Calculated properties

## Hg1 Mo2 Te4 in R$\bar{3}$m
HSE06+D3 results
magnetic moment: 0.00 μB per atom

## Be1 La2 O6 Si1 in Fm$\bar{3}$m
DFT (r2SCAN) results
density: 6.70 g/cm³
energy above competing phases: 199 meV/atom
cohesive energy: 6.62 eV/atom

## NaSnCl$_3$ (sodium trichlorostannate) in R3c
DFT (r2SCAN) results
calculated band gap: 3.90 eV

## CdSiAs$_2$ (cadmium silicon diarsenide) in P$\bar{4}$2c
r²SCAN+rVV10 results
bulk modulus: 70 GPa

## Cl2 Cs2 F2 Ge1 in Fmm2, (010)-oriented surface
r²SCAN+rVV10 results
ionization energy: 5.62 eV

## NaCaIn4N4 in P2/m
r²SCAN+rVV10, from the Fermi surface results
mean plasma frequency: 0.88 eV

## P6 Si12 W1 in R$\bar{3}$
DFT (r2SCAN) results
magnetic moment: 0.02 μB per atom

## Nb3 O6 Y1 in Cm
Boltzmann equation in the hybrid HSE06 results
share of the lattice thermal conductivity that is tunnelling between modes at 300 K by the Boltzmann equation in HSE06: 2.32 %
ratio of the best direction's lattice thermal conductivity to the worst's at 300 K by the Boltzmann equation in HSE06: 1.21
lattice thermal conductivity in its worst direction at 300 K by the Boltzmann equation in HSE06: 6.96 W/(m K)
mean width of the phonons, as a share of their frequency, at 300 K by the Boltzmann equation in HSE06: 1.35 %
mean lattice thermal conductivity in HSE06 at 300 K: 7.7 W/(m K)

## H5 P2 Pd12 in Pmm2, spin-orbit: if heavy
linear response in r²SCAN results
electron-phonon coupling λ: 0.86

## BaSn5S6 in P21, temperature: 600, bands: hse06, carriers: holes, doping: 19
strained cells' stresses (r²SCAN+rVV10) results
longitudinal modulus, as AMSET was given it: 64 GPa

## In1 Ir1 Mg1 in P4$_2$/mmc
DFT (r2SCAN) results
bulk modulus: 112 GPa

## NaCu3S3 in P63/mmc
r²SCAN+rVV10 results
formation energy: -0.51 eV per atom

## Bi1 Cs1 Sr2 in R$\bar{3}$m
r²SCAN+rVV10 results
volume: 64.2 Å³ per atom

## Ca4 Ir1 La1 in I4/m
DFT-PBEsol results
density: 3.79 g/cm³
energy above competing phases: 12 meV/atom
states at Fermi level: 0.76 per eV per atom

## Li2CoFeO4 in P2/m, wavelength: 193
HSE06 with independent particles, at long wavelengths results
long-wave refractive index by independent particles on HSE06's bands: 2.10
long-wave birefringence by independent particles on HSE06's bands: 0.174

## B4 Mg1 Y1 in Cmmm
DFT (r2SCAN) results
bulk modulus: 161 GPa

## B1 Cu3 K4 O5 in Pmmn
r²SCAN+U results
shear modulus: 13 GPa
Young's modulus: 33 GPa

## F9 O1 P1 in P6$_3$, element: O, hole: whole
r²SCAN, with a whole hole results
first inflection of the O K edge with a whole hole: 536.7 eV
first peak of the O K edge with a whole hole: 537.1 eV
cross-section at the first peak of the O K edge with a whole hole: 16.443 Mb
tallest peak of the O K edge with a whole hole: 537.1 eV

## Al1 Nb1 O3 in C2/m
DFT (r2SCAN) results
share of the positive part of the expansion at 300 K that modes with a negative Grüneisen parameter cancel, by r2SCAN: 4 %
mean linear thermal expansion at 300 K in the full quasi-harmonic approximation by r2SCAN: 3.6 10⁻⁶/K

## Heusler InPd2Er
r²SCAN+rVV10 results
shear modulus: 41 GPa
Young's modulus: 111 GPa

## B2 Be2 O5 in Cmc2$_1$
DFT (r2SCAN) results
density: 3.09 g/cm³
energy above competing phases: 71 meV/atom
cohesive energy: 6.49 eV/atom

## T2-MgAl$_2$C$_2$
DFT (r2SCAN) results
magnetic moment: 0.00 μB per atom

## Mg6 S8 Zr1 in P$\bar{3}$m1
hybrid DFT (HSE06) results
calculated least direct gap: 2.83 eV
density: 2.90 g/cm³
energy above competing phases: 50 meV/atom

## Al2 Cd1 Ge1 P4 in I$\bar{4}$2m
DD-r²SCANH with spin-orbit coupling results
excess of the least direct gap over the band gap by DD-r2SCANH: 0.44 eV

## Al2 As4 Si1 Zn1 in I$\bar{4}$2m, temperature: 300
DFT (r2SCAN) results
lattice thermal conductivity along c at 300 K by the Boltzmann equation in r2SCAN: 30.59 W/(m K)

## Ag1 Cu1 O2 in C2/m
r²SCAN+U results
bulk modulus: 68 GPa
measured: bulk modulus = 118.2 GPa (high-pressure X-ray powder diffraction to 36 GPa)

## Mg4 Zr1 in P$\bar{6}$m2
DFT (r2SCAN) results
magnetic moment: 0.00 μB per atom

## Ag1 Li5 Ta2 Te8 in P$\bar{4}$2m
DFT (r2SCAN) results
calculated band gap: 1.80 eV

## Ge1 Hg1 Se3 in C222$_1$, wavelength: 470, thickness: 400, diameter: 20, bias: 0.8, gap: HSE06, bands: semilocal
a photodiode's simulation (drift-diffusion, with HSE06's gap and AMSET on r²SCAN's bands) results
photodiode bandwidth: 23.84 GHz
quantum efficiency at 470 nm: 100 %
bandwidth-efficiency product: 23.81 GHz
saturation current density: 5208.3 A/cm²

## B5 C1 Sr1 in P4mm
DFT (r2SCAN) results
formation energy: -0.32 eV per atom

## Mo1 O6 Pb3 in Pnma, gap: G0W0, wavelength: 193, period: 100, width: 30, height: 150
Meep, on r²SCAN with the gap of G0W0@r²SCAN results
wire grid's extinction ratio at 193 nm: 36.2 dB
wire grid's transmittance at 193 nm: 21 %

## YSbSe3 in Cmc21
DFT (r2SCAN) results
magnetic moment: 0.00 μB per atom